DFT results

crystal & space group & system & theory & remark & highest Γ-point phonon frequency [1/cm] & expt. \\
\hline
Ca2AuCu & P4/mmm & - & DFT-HSE06 & without LO-TO splitting & 191 & - \\
VTe₂ & P3̄m1, No. 164 & strained +2.4% in shear between [11̄00] and [0001] & HSE06+D3(BJ) & without LO-TO splitting & 269 & - \\
MoBa₃O₆ & C2/m, No. 12 & -1% biaxial strain parallel to (010) & DFT-PBEsol & without LO-TO splitting & 754 & - \\
Nb2Ni & I4/mcm & - & PET-OMat-S (machine-learned potential) & without LO-TO splitting & 319 & - \\
SnGe2SiSe8 & P-4 & - & DFT-PBEsol & without LO-TO splitting & 429 & - \\
HfSi₂ & P6₂22, No. 180 & - & MACE-MPA-0 (machine-learned potential) & without LO-TO splitting & 295 & - \\
SnZnPtRh & Pmmm, No. 47 & - & PET-MAD-S 1.6 (machine-learned potential) & without LO-TO splitting & 202 & - \\
CrRbS₂ & R3m, No. 160 & +2% biaxial strain parallel to (101̄0) & SevenNet-l3i5 (machine-learned potential) & without LO-TO splitting & 287 & - \\
Mo₃Nb₂Hf & Cmmm, No. 65 & - & DFT-r2SCAN & without LO-TO splitting & 231 & - \\
InPd₂F₈ & C2/m, No. 12 & - & DFT (LDA) & without LO-TO splitting & 598 & - \\
BiIn₄Sb₂Se & I4̄2m, No. 121 & +2% biaxial strain parallel to (100) & DFT-r2SCAN & without LO-TO splitting & 163 & - \\
Au₅Ti & Cmmm, No. 65 & - & DFT-HSE06 & without LO-TO splitting & 205 & - \\
PtFe₄Cr & F4̄3m, No. 216 & - & DFT-PBEsol & doubtful; without LO-TO splitting & 361 & - \\
Ir3Zn & P4/mmm & - & rev-vdW-DF2 & without LO-TO splitting & 209 & - \\
pyrite-type ZnO₂ & - & - & PET-OMat-S (machine-learned potential) & without LO-TO splitting & 846 & - \\
CaB2GeO6 & R-3 & - & B3LYP & without LO-TO splitting & 1239 & - \\
Pd₃CuW₂ & Pmm2, No. 25 & constrained to the W₂PtPd₃ lattice & DFT-PBEsol & without LO-TO splitting & 208 & - \\
Te & R3̄, No. 148 & under an applied pressure of 1 GPa & DFT (LDA) & without LO-TO splitting & 128 & Te (crystalline tellurium (helical chains), P3121) at ambient pressure: highest zone-centre phonon = 144 cm⁻¹ (Raman spectroscopy) \\
Ni₂Mo₃ & C2/m, No. 12 & - & PET-OMat-S (machine-learned potential) & without LO-TO splitting & 262 & - \\
Cu₂MgSiS₄ & I4̄2m, No. 121 & +2.25% biaxial strain parallel to (001) & r²SCAN+D3(BJ) & without LO-TO splitting & 498 & - \\
BiBa₂SbO₆ & R3̄, No. 148 & - & DFT-PBEsol & without LO-TO splitting & 656 & - \\
RhCoNb₁₀ & C2/m, No. 12 & +3% biaxial strain parallel to (100) & PET-OMat-S (machine-learned potential) & without LO-TO splitting & 235 & - \\
La₂Mg & Cmcm, No. 63 & +0.5% biaxial strain parallel to (001) & DFT-r2SCAN & without LO-TO splitting & 198 & - \\
PtPbAsO6 & P312 & - & MACE-MPA-0 (machine-learned potential) & without LO-TO splitting & 590 & - \\